compound	space group	case	functional	remark	result	expt.
BaAl2Te4	No. 125	-	HSE06	-	calculated least direct gap 2.26 eV; calculated band gap with spin-orbit coupling 2.00 eV	-
Ir3Sn7	No. 229	-	LDA	-	volume 20 Å³/atom	volume 20.45 Å³/atom (diffraction)
In2Si2O7	No. 12	-	r2SCAN+rVV10	-	mean electron mass 0.39 m_e	-
LiMgPt2Ru3IrO16	No. 44	-	r2SCAN	-	density 7.71 g/cm³; cohesive energy 4.72 eV/atom	-
Y5Ru2O12	No. 12	-	r2SCAN	-	largest atomic moment 1.34 μB; magnetisation 0.00 T; lead of parallel spins over the best other order -12 meV per magnetic atom	-
Ni3In2Ge	P6/mmm	-	r2SCAN	-	shear modulus 52 GPa; Young's modulus 138 GPa	-
Be19SiS19	P3	-	r2SCAN	-	energy of formation -1.1 eV/atom	-
CsPd2As2	No. 12	-	PBEsol	-	volume 26 Å³/atom	-
TlSbF6	No. 148	-	r2SCAN	-	volume 16 Å³/atom	-
HfMo2O8	Pmn21	-	r2SCAN	with most of the surface rearranged	elongation of the equilibrium shape 1.14	-
(01-2) Sc4Cr5Re2O28 surface	No. 1	-	HSE06, as a correction to r2SCAN+rVV10	from the mean of two faces 0.3 eV apart; the crystal distorts in a learned potential	ionisation energy by HSE06 9.47 eV; electron affinity by HSE06 at the most stable face 5.82 eV	-
(100) RaBa(O2)2 surface	No. 12	-	r2SCAN+rVV10	-	semilocal electron affinity 1.76 eV; semilocal ionisation energy 4.56 eV	-
(10-11) Lu2PtSi3 surface	No. 191	-	r2SCAN	-	work function 3.4 eV	-
cubic perovskite KTaO3	-	temperature: 300	r2SCAN	-	lattice thermal conductivity along c at 300 K by the Boltzmann equation in r2SCAN 9.43 W/(m K)	thermal conductivity 13.1 W/(m K) (300 K)
Ca7NdAl4Ta4O24	P1	-	r2SCAN+U	4f levels left out	calculated band gap 0.4 eV	-
NaLi2VSi4O12	No. 2	-	r2SCAN	-	net moment 0.0 μB/atom	-
CsMo3Se3	No. 176	-	r2SCAN+rVV10	-	density 6.14 g/cm³; energy above competing phases -62 meV/atom; cohesive energy 4.68 eV/atom	density 6.15 g/cm³ (X-ray density)
GeOsSe	Pmn21	elements: metals	r2SCAN	-	energy of the cheapest swap of two unlike atoms 4.70 eV	-
Li2Ni2Ga2Al	No. 166	-	r2SCAN	-	shear modulus 66 GPa; Young's modulus 159 GPa	-
ScPd2Cd	Fm-3m	-	r2SCAN	-	shear modulus 25 GPa; Young's modulus 71 GPa	-
K2YBiTe4	No. 10	-	r2SCAN+rVV10	-	bulk modulus 31 GPa	-
Ir3Sn2Bi2	No. 164	-	r2SCAN	-	net moment 0.0 μB/atom	-
V7Mn6Fe2	No. 123	-	r2SCAN	-	volume 13 Å³/atom	-
TaMnGa4Al2	No. 115	-	r2SCAN	-	bulk modulus 107 GPa	-
Pt7Ag8Sn	No. 166	-	r2SCAN	-	density 14.88 g/cm³; energy above competing phases 20 meV/atom; cohesive energy 4.23 eV/atom; states at Fermi level 0.29 per eV per atom	-
Rb2SrF4	Pbam	-	r2SCAN+rVV10	-	net moment 0.0 μB/atom	-
GaTeBr	No. 156	-	r2SCAN+D4	-	net moment 0.0 μB/atom	-
Ti9Fe4Ir3Bi2	No. 44	-	r2SCAN	-	volume 16 Å³/atom	-
La3Ga2CrO9	No. 5	-	r2SCAN+U	-	density 7.06 g/cm³; energy above competing phases 2 meV/atom	-
Sc2AuIn	No. 123	H interstitial	r2SCAN	-	binding energy of one added H atom 0.05 eV; volume that one added H atom takes up 1.3 Å³; change of the cell's net moment with one H atom added 0.00 μB	-
Hf2ZrSe6	No. 162	-	the study of doping limits (r2SCAN+rVV10, against HSE06's band edges)	-	n-type doping limit below the conduction-band bottom -0.81 eV; p-type doping limit above the valence-band top -0.03 eV	-
ordered Ba0.2Sr0.8O	No. 166	-	r2SCAN+rVV10	-	density 5.36 g/cm³; energy above competing phases 6 meV/atom; cohesive energy 5.42 eV/atom	-